ordered In<sub>0.25</sub>Al<sub>0.75</sub>N in P3m1, at 16 GPa by GW (G0W0 from r²SCAN) => calculated minimum direct band gap 3.067 eV
anatase-type ZrO2 in I41/amd by r2SCAN => calculated minimum direct band gap 4.705 eV; vs measured: ZrO2 (monoclinic, P21/c): smallest direct gap 5.3 eV (electron energy loss spectroscopy)
Fr4Na4Te3Se in I4mm, +2% uniaxial strain along [110] by r²SCAN+D3(BJ) => calculated minimum direct band gap 2.304 eV
RbMg<sub>4</sub>Bi<sub>3</sub> in P4/mmm by HSE03 => calculated minimum direct band gap 0.954 eV
ordered ZnSe<sub>0.8</sub>Te<sub>0.2</sub> in I-4m2, +1% biaxial strain in the (100) plane by HSEsol => calculated minimum direct band gap 1.876 eV, energy relative to the unstrained structure 1.774 meV atom⁻¹, mean in-plane stress σ<sub>∥</sub> (positive = tensile) 1.199 GPa
Bi<sub>3</sub>SbSe<sub>2</sub>Te<sub>4</sub> in R3m, +1.5% uniaxial strain along [1-100], other dimensions held by HSE06+D3(BJ) => calculated minimum direct band gap 0.633 eV, energy relative to the unstrained structure 1.880 meV atom⁻¹, stress along the uniaxial loading direction (positive for tension) 1.308 GPa
CsRbLi<sub>2</sub>I<sub>4</sub> in Imm2 by HSE06 => calculated minimum direct band gap 4.593 eV
Ca<sub>4</sub>OS<sub>3</sub> in Pmn2<sub>1</sub>, +1.2% shear strain between [100] and [010] by mBJ => calculated minimum direct band gap 4.346 eV
KTe in Pbam, -2.4% biaxial strain in the (001) plane, other dimensions held by HSE06 => calculated minimum direct band gap 1.692 eV
La<sub>4</sub>Ti<sub>3</sub>O<sub>12</sub> in R-3, +2.4% biaxial strain in the (11-20) plane by HSE06 => calculated minimum direct band gap 4.557 eV; vs measured: unstrained La4Ti3O12 (R-3): band gap 3.9 eV (powder, diffuse reflectance)
Pb<sub>2</sub>ZrTiO<sub>6</sub> in Cm, -1.5% biaxial strain in the (010) plane by HSE06 => calculated minimum direct band gap 3.702 eV, energy relative to the unstrained structure 4.626 meV atom⁻¹, mean in-plane stress σ<sub>∥</sub> (positive = tensile) -3.690 GPa
K<sub>2</sub>TlInCl<sub>8</sub> in I-4, at 3 GPa by TASK => calculated minimum direct band gap 3.621 eV
Mg2GeO4 in Fd-3m by r2SCAN => calculated minimum direct band gap 4.127 eV; vs measured: Mg2GeO4 (spinel, Fd-3m): optical gap 5.1 eV (film, spectroscopic ellipsometry)
CuGePS in R3m by HSEsol => calculated minimum direct band gap 0.759 eV
Pt<sub>2</sub>P<sub>3</sub>N in P2<sub>1</sub>, -3% uniaxial strain along [010] by HSE06 => calculated minimum direct band gap 1.330 eV
RbAu<sub>3</sub>Si in R3m, +1.5% biaxial strain in the (11-20) plane, other dimensions held by HSE06 => calculated minimum direct band gap 0.358 eV, energy relative to the unstrained structure 4.273 meV atom⁻¹, mean in-plane stress σ<sub>∥</sub> (positive = tensile) 1.851 GPa
Lu<sub>2</sub>Hf<sub>2</sub>O<sub>7</sub> in C2/m by BLYP => calculated minimum direct band gap 4.518 eV
ScAgTe<sub>2</sub> in R3m by PBEsol (remark: doubtful: the gap is so narrow that the bands may be crossed or inverted) => calculated minimum direct band gap 0.840 eV
Bi<sub>2</sub>Se<sub>3</sub> in P2<sub>1</sub>/m by CAM-B3LYP => calculated minimum direct band gap 3.875 eV; vs measured: Bi2Se3 (tetradymite, R-3m): band gap 0.27 eV (298 K)
In<sub>2</sub>S<sub>3</sub> in C2/m by M08-HX => calculated minimum direct band gap 4.327 eV; vs measured: In2S3 (β, I41/amd): smallest direct gap 2.03 eV (300 K, optical)
GaCl in Cmcm by TM => calculated minimum direct band gap 0.489 eV
BaCu<sub>2</sub>HfS<sub>4</sub> in I222 by DD-RSH-CAM => calculated minimum direct band gap 3.169 eV
ZnHfN<sub>2</sub> in I-42d, +2.4% biaxial strain in the (001) plane by r²SCAN+D3(BJ) => calculated minimum direct band gap 3.166 eV
21R-SiC, +3.6% uniaxial strain along [1-100] by r2SCAN => calculated minimum direct band gap 3.239 eV; vs measured: unstrained SiC (cubic, F-43m): smallest direct gap 6.0 eV (300 K)